formula, space group, system, theory, result, expt.
TeSe5 (100) surface, C2, -, r²SCAN+rVV10, surface energy σ 0.19 J m-2, -
wurtzite mercuric selenide, -, -, HSE06+D3, average volume per atom 28.2 Å³ per atom, HgSe (F-43m): volume 28.07 Å³/atom (diffraction)
Ni3Ge2O5(OH)4, P31m, -, r²SCAN+U+rVV10, sliding energy barrier 4.65 meV/Å^2, -
YSc2AsTe3, P21/m, -, r²SCAN+rVV10, elastic shear modulus 30 GPa; modulus of elasticity in tension 74 GPa, -
cadmium tin phosphide chalcopyrite, -, -, hybrid DFT (HSE06), "hole Fermi surface complexity factor (HSE06) 1.0; smallest principal hole effective mass (HSE06) 0.34 m0; HSE06 hole effective mass along the heaviest direction 0.52 m0; min[E_VB1(k) − E_VB2(k)] for the top two valence bands near the VBM (HSE06) 0.06 eV; assured HSE06 complexity factor for holes 1.0; assured m*_DOS,h (HSE06) 0.44 m0", -
ScNb3N4, Pm-3m, -, DFT (r2SCAN), ΔHf -1.41 eV/atom, -
Y3VO6, Cmc21, "gap: HSE06, wavelength: 589, thickness: 500", "r²SCAN+U with independent particles and HSE06's gap, at 589 nm", refractive index at 589 nm (for photon energies below the direct gap) 2.01; optical birefringence at λ = 589 nm (provided ħω is below the direct bandgap) 0.060, -
NbMoSe4, P-6m2, -, r²SCAN+rVV10, maximum local magnetic moment 0.47 μB; saturation magnetization 0.00 T; modulus of the electron spin polarization P(EF) 0.00 %; energetic preference for ferromagnetism over the lowest-lying alternative ordering -16 meV per magnetic atom, -
wurtzite-kesterite copper zinc silicon sulfide (010) surface, -, -, "band alignment (HSE06, as a correction to r²SCAN+rVV10)", "energy difference EC − E(H⁺/H₂) at pH 7 (HSE06, vacuum scale) 1.06 eV; VBM offset below the O₂/H₂O redox level at pH 7 (HSE06) 0.83 eV; minimum HSE06 band-edge margin of the lowest-energy surface for straddling the water redox potentials at neutral pH 0.83 eV", -
MgIr4B4 (150) surface, P42/n, -, DFT (r2SCAN), workfunction 4.93 eV, -
Mn3Co2, R-3m, -, DFT (r2SCAN), maximum local magnetic moment 3.41 μB; saturation magnetization 0.00 T; modulus of the electron spin polarization P(EF) 0.00 %; energetic preference for ferromagnetism over the lowest-lying alternative ordering -64 meV per magnetic atom, -
Sc5GeTe4, R-3m, -, r²SCAN+rVV10, incompressibility 72 GPa, -